## CoGaMnTi (#216), -0.8% biaxial strain in the (001) plane
PBEsol results
cell volume per atom: 12.0 Å^3/atom

## FePdS2 (#187)
PBEsol results
cell volume per atom: 14.7 Å^3/atom

## NiRhTi4 (#123), -1% biaxial strain in the (001) plane
PBEsol results
cell volume per atom: 14.3 Å^3/atom

## AlB4P5 (#44)
PBEsol results
cell volume per atom: 13.1 Å^3/atom

## CoPtPdCu (F-43m)
EAM (force field) results
cell volume per atom: 12.7 Å^3/atom

## Te8TiWZr2 (#12), -1.5% biaxial strain in the (100) plane
rev-vdW-DF2 results
cell volume per atom: 26.9 Å^3/atom

## AgNi3Sn3 (#8)
PBEsol results
cell volume per atom: 16.9 Å^3/atom

## CdS (#186)
MACE-MPA-0 (machine-learned potential) results
cell volume per atom: 26.3 Å^3/atom
experiment: CdS (F-43m): volume = 24.81 Å³/atom (diffraction)

## PbO2 (Pnma), +3% uniaxial strain along [010]
r2SCAN results
cell volume per atom: 13.5 Å^3/atom
experiment: unstrained PbO2 (P42/mnm): volume = 13.88 Å³/atom (diffraction)

## AlIn4N4Sb (#160), -2% biaxial strain in the (0001) plane
PET-MAD-S 1.6 (machine-learned potential) results
cell volume per atom: 17.1 Å^3/atom

## C2As2F12N2Te4 (P21/c), at 0.5 GPa
PET-OMat-S+D3(BJ) (machine-learned potential) results
cell volume per atom: 17.8 Å^3/atom

## Mn2N (#162), spins up-up-down
WC results
remark: doubtful
cell volume per atom: 9.6 Å^3/atom

## Al2NiRu4Ta (#166)
PBEsol results
cell volume per atom: 13.5 Å^3/atom

## Hg7STe6 (#119)
PBEsol results
cell volume per atom: 33.2 Å^3/atom

## WMoO6 (P4/mmm), at 5 GPa
PET-OMAD-S (machine-learned potential) results
cell volume per atom: 13.4 Å^3/atom

## baddeleyite-type NOTa, at 10 GPa
PBEsol results
cell volume per atom: 10.2 Å^3/atom
experiment: NOTa (P21/c) at ambient pressure: volume = 10.76 Å³/atom (diffraction)